Computed values

LaIr3Si2 [P6/mmm], at 2.5 GPa | r²SCAN | a-axis lattice constant: 5.609 Å | cell length c: 3.655 Å | mass density: 12.87 g/cm³ | average nearest-neighbour interatomic distance: 2.575 Å | minimum first-shell distance around Si: 2.442 Å | distance from silicon to the furthest atom in its first coordination sphere: 2.442 Å
BaAgAs [No. 194] | PBEsol | volume: 27 Å³/atom; vs expt.: volume = 27.32 Å³/atom (diffraction)